ZrSnS2Se2 in P3m1, +1.2% biaxial strain in the (0001) plane by rev-vdW-DF2 → volume 24.6 Å³ per atom
Hf4TiMo in Amm2 by PET-OMat-S (machine-learned potential) → volume 20.4 Å³ per atom
Ag2SiS3 in P2_1/c, +2% uniaxial strain along [010] by GGA-PBEsol → volume 20.6 Å³ per atom
half-Heusler ErNiSb in F-43m by GGA-PBEsol → volume 20.4 Å³ per atom; vs lab value: volume 20.55 Å³/atom (diffraction)
ZrTiPd2Si2 in P-4m2, P-4m2 order with 100% unlike pairs by r²SCAN → volume 17.7 Å³ per atom
SrIr2P2 in I4/mmm, +3% uniaxial strain along [110] by SG4 → volume 18.3 Å³ per atom
scheelite-type calcium tungstate by PET-OMat-S (machine-learned potential) → volume 13.6 Å³ per atom; vs lab value: volume 13.03 Å³/atom (diffraction)
Hf3SnO8 in P-4m2 by GGA-PBEsol → volume 11.0 Å³ per atom
C16H28CuN2O2 in C2/c by r2SCAN+D3(BJ) → volume 8.6 Å³ per atom; vs lab value: volume 9.14 Å³/atom (173 K, diffraction)
Sb4Se3 in R-3m, -3% biaxial strain in the (0001) plane by PET-OMAD-S+D3(BJ) (machine-learned potential) → volume 25.3 Å³ per atom
KBa2O6I in Fm-3m by WC → volume 16.2 Å³ per atom
ErSb2O4Cl in P4/mmm by r²SCAN → volume 15.5 Å³ per atom
CrZrTaC3 in Imm2 by GGA-PBEsol → volume 10.8 Å³ per atom
Rb3NbSe3Te in R3m by HSE06 → volume 38.5 Å³ per atom
L12 CrPd3 in Pm-3m by r2SCAN+rVV10 → volume 14.6 Å³ per atom
PoBiBr in P3m1, +1% uniaxial strain along [11-20] by PET-MAD-S 1.6+D3(BJ) (machine-learned potential) → volume 35.4 Å³ per atom
C8H5NiS5 in P21, at 1.5 GPa by r2SCAN+rVV10 → volume 12.6 Å³ per atom; vs lab value: C8H5NiS5 (P21) at ambient pressure: volume 14.36 Å³/atom (293 K, diffraction)
In2Si2O7 in C2/m, +0.8% uniaxial strain along [001] by HSE06 → volume 12.0 Å³ per atom; vs lab value: unstrained In2Si2O7 (C2/m): volume 11.89 Å³/atom (300 K, diffraction)
Mn2Co3GaS8 in R-3m by HISS (remark: not the ground state) → volume 17.0 Å³ per atom
niobium gallium carbide in R3m by r2SCAN+SOC → volume 14.4 Å³ per atom
In2GaYN4 in Amm2 by GGA-PBEsol → volume 15.0 Å³ per atom
Ni2CuIn in Fm-3m by GGA-PBEsol → volume 12.8 Å³ per atom
NiB2SiO6 in R-3 by AM05 → volume 8.0 Å³ per atom
barium vanadium sulfide in Pm-3m, at 2 GPa by mBEEF (remark: doubtful) → volume 21.2 Å³ per atom; vs lab value: BaVS3 (P63/mmc) at ambient pressure: volume 21.97 Å³/atom (diffraction)